Computed values

| crystal | symmetry | functional | result | lab value |
|---|---|---|---|---|
| Cd2Ge2As3N | C2 | r2SCAN meta-GGA | magnetic moment 0.0 μB per atom | - |
| RbBS₂ | R-3c | r2SCAN+rVV10 | volume 26 Å3/atom | volume 26.48 Å³/atom (diffraction) |
| Ba₃PdIn₂ | Pnma | r2SCAN meta-GGA | maximum atomic magnetic moment μ_max 0.11 Bohr magnetons; saturation magnetisation μ_0M_s 0.00 T; absolute DOS spin polarization at E_F 0.00 % | - |
| Mg₂HgZn₂Se₅ | I-4m2 | G₀W₀@r2SCAN, before the exciton | theoretical G0W0 band gap without excitonic effects 2.23 eV | - |
| V₉Te₈ | P1 | r2SCAN+rVV10 | volume 23 Å3/atom | - |
| LaRhGe | Pnma | r2SCAN meta-GGA | mass density 8.41 g/cc; cohesive energy E_c 5.36 eV/atom; DOS at E_F 0.518 per eV per atom | - |
| AgSbS | Pnma | HSE06 hybrid DFT | theoretical energy band gap 0.9 eV | - |
| Nb2PdSe6 | C2/m | r2SCAN meta-GGA | shear modulus μ 16 GPa; E-modulus 42 GPa | - |